Simulation summary

Formula; Space group; Case; Method; Remark; Result; expt.
NaAgPdH4; I-4m2; -; HSE06@PBE; -; calculated electronic band gap 0.9 eV; -
zinc telluride; -; -1.5% (001) biaxial strain, out-of-plane dimension fixed; PBE+D3; -; calculated direct band gap 1.404 eV; unstrained ZnTe (F-43m): band gap = 2.39 eV (2 K)
NaFe2S4; P2/m; -; hybrid DFT (HSE06); -; largest on-site spin moment 2.303 μB; -
cuprous iodide; Fm-3m; -; LDA (VWN); -; mean Fermi velocity ⟨vF⟩ 4.038 10⁵ m/s; -
BeNi2O4; Fd-3m; -; PBE+U; -; total magnetic moment per atom 0.3 Bohr magnetons per atom; -
KLiTaNbO6; C2; -; WC; doubtful; hole effective mass (harmonic mean over directions) 1.746 m₀; -
MnFeGe2; P21; -; DFT (LDA); -; total magnetic moment per atom 0.7 Bohr magnetons per atom; -
Co6Pd; C2/m; +1.2% (001) biaxial strain; PET-OMat-S (machine-learned potential); -; volume per atom 12 Å3/atom; -
NaPd2O3; R-3m; -; MACE-MPA-0 (machine-learned potential); -; "C44 4.18 GPa; Poisson's ratio νH in the Hill approximation 0.365"; -
Ti2SiO6; C2; uniaxially strained by -3% along [001]; AM05; -; calculated direct band gap 3.583 eV; -
SnSeTe; -; sheet, +2.4% biaxial strain in its plane; DFT (PBEsol); doubtful; energy relative to the unstrained structure 10.17 meV/atom; -
MgAl2HfO6; P4/mmm; -; DFT (PBE); -; calculated electronic band gap 2.1 eV; -
ordered GeS0.125Se0.875; Pm; +3% (001) biaxial strain; LDA+SOC; -; calculated electronic band gap 0.8 eV; -
AuSn8Sb; C222; -1.5% (001) biaxial strain; PET-OMAD-S (machine-learned potential); -; volume per atom 26 Å3/atom; -
rutile GeO2; P42/mnm; -3% uniaxial strain along [001]; PET-OMAD-S (machine-learned potential); -; volume per atom 9 Å3/atom; unstrained GeO2 (P42/mnm): volume = 9.21 Å³/atom (diffraction)
β-hafnium molybdate; -; -2% (001) biaxial strain; DFT (PBEsol); -; volume per atom 12 Å3/atom; -
ordered W0.5Mo0.5Se2; -; two-dimensional crystal; hybrid DFT (HSE06); -; calculated electronic band gap 2.1 eV; -
Ir4CdAlB4; C2/m; -; PET-MAD-S 1.6 (machine-learned potential); -; formation energy -0.3 eV atom⁻¹; -
t-hafnium dioxide; -; -; DFT (r2SCAN); -; volume per atom 11 Å3/atom; HfO2 (P21/c): volume = 11.53 Å³/atom (diffraction)
BeZnSe2; P3m1; +3% shear strain between [0001] and [11-20]; DFT (r2SCAN); -; "energy relative to the unstrained structure 1.872 meV/atom; tangential stress 0.997 GPa"; -
ordered InSe0.5S0.5; Pmn21; +0.8% (001) biaxial strain; DFT (r2SCAN); -; electron effective mass m* 0.35 m₀; -
Nb3MoSe8; Pmm2; +3% (010) biaxial strain, out-of-plane dimension fixed; DFT (PBE); doubtful: it includes the strain energy of another functional's geometry; energy relative to the unstrained structure 7.999 meV/atom; -
Mn4Hg3Pd; Im-3m; -; DFT (LDA); doubtful: the average over energy may be far from the value at the Fermi level itself, and can even change the other way; density of states within about 0.4 eV of the Fermi energy 0.700 states/eV per atom; -
Fe2Ni; P-3m1; -2% (0001) biaxial strain; DFT (PBE); -; volume per atom 11 Å3/atom; -